Computed values

Compound  Symmetry  Case  expt.  Theory  Remark  Result
Sr3Co2O4Cl2  I4/mmm  -  -  MACE-MPA-0 (machine-learned potential)  -  lowest optical phonon at the zone centre (negative if imaginary) 56.98 cm⁻¹
Y4Pd2Ag  R-3m  (10-11) surface, 4.2 Å film  -  HISS  -  calculated band gap 0.0 eV
wolframite-type nickel molybdate  P2/c  -  NiMoO4 (C2/m): ordered moment = 1.45 μB (for Ni, 1.5 K, neutron powder diffraction)  BEEF-vdW  not the ground state  largest spin moment on one atom 1.489 μB
K2SiAs2  Ibam  Ga at the Si position (Ga(Si)), 1/10 substitution  -  r2SCAN  -  substitution energy 0.3 eV
MoPt3Pd3  P63/m  -  -  PBEsol  -  elastic constant C33 438.7 GPa; elastic constant C44 66.98 GPa; Poisson's ratio (Hill average) 0.348; longitudinal speed of sound in a polycrystal 4.817 km/s; transverse speed of sound in a polycrystal 2.325 km/s; elastic Debye temperature 317.2 K
CaIrSn3  I4mm  -  -  WC  doubtful: it includes the strain energy of another functional's geometry  formation energy -0.4 eV/atom
ordered Ga0.2Al0.8N (100)  I-4  film thickness 7.0 Å  -  HSE06  -  electron affinity 4.8 eV
LaIrGe2  Cmcm  (001) surface, 8.7 Å film  -  r²SCAN+SOC  doubtful: it includes the strain energy of another functional's geometry  surface energy 1.1 J/m2
Pt5Zn2Al (100)  Pbam  film thickness 5.4 Å  -  r²SCAN+SOC  doubtful: it includes the strain energy of another functional's geometry  surface energy 1.9 J/m2
NaCN4H3O  Pmma  nanosheet, 1L nanosheet  -  r²SCAN+D3(BJ)  -  cleavage energy 0.9 J/m2
iridium(III) iodide  C2/m  -  -  rev-vdW-DF2  -  formation energy -0.4 eV/atom
ScPdSi (001)  Pnma  film thickness 7.5 Å  -  HSE06  -  density of states within about 0.2 eV of the Fermi level 0.655 states/eV per atom